HfO6Te2 in P2_1
functional: r2SCAN+rVV10
formation energy per atom: -2.02 eV per atom

BP3Sr3 in P6_3/m
functional: HSE06
highest zone-centre vibrational wavenumber from HSE06, excluding the LO shift: 631 cm⁻¹
maximum IR mode intensity calculated with HSE06: 1579 km/mol per formula unit
total IR intensity per unit volume (HSE06): 18.54 km/mol per Å³
HSE06-calculated ratio of the strongest infrared line's strength to the summed strength of all lines: 45 %
position of the strongest IR peak (HSE06): 631 cm⁻¹

BiSbS3 in Pnma
functional: a photodiode's simulation (drift-diffusion, with HSE06's gap and carriers and r2SCAN's spectrum)
photodiode cut-off frequency: 0.79 GHz
product of 3 dB bandwidth and QE: 0.03 GHz
saturation current density J_sat: 830.9 A/cm²
photodiode quantum efficiency (QE) at 850 nm: 3 %

O2Sr in Immm
functional: r²SCAN
average volume per atom: 15.2 A^3/atom
expt.: O2Sr (I4/mmm): volume 13.76 Å³/atom (diffraction)

Ba2Hf7O16 in R-3
functional: Boltzmann equation in r2SCAN
proportion of κ_L due to wave-like phonon tunnelling at 300 K (Boltzmann equation, r2SCAN): 14.00 %
ratio of κ_L in the most conductive direction to that in the least conductive at 300 K (Boltzmann transport, r²SCAN): 1.57
smallest principal value of the lattice thermal conductivity tensor at 300 K from the Boltzmann transport equation with r²SCAN: 3.89 W/m·K
mean relative phonon linewidth at 300 K (BTE, r2SCAN): 2.70 %
directionally averaged lattice thermal conductivity κ_L at 300 K from the r2SCAN phonon BTE: 4.64 W/m·K
r2SCAN orientationally averaged lattice thermal conductivity κ_lat for 20 nm grains at 300 K: 2.3 W/m·K

As2B5O26P4PtV (171) in P2
functional: r²SCAN
remark: may be polar
surface formation energy: 0.84 J/m^2

C15Cl8Mo4N3O4 in Amm2
functional: r2SCAN, for the best-conducting or the mean polarisation
lowest plasmon energy for the most conductive or the average polarisation: 2.71 eV

AlF5Sn in P2_1/c
functional: r²SCAN
formation energy per atom: -3.23 eV per atom

AlIrOsTi (100) in F-43m
functional: r²SCAN
surface formation energy: 3.33 J/m^2

B5BeZr3 in R32
functional: r²SCAN
magnetic moment: 0.00 Bohr magnetons per atom

Al2BeCSe2 in I-4m2
functional: r²SCAN
shear modulus: 65 GPa
E: 161 GPa

Ba2MoO6Ti in Fm-3m
functional: r2SCAN, from the optical spectrum
free-carrier plasma frequency ω_p: 2.33 eV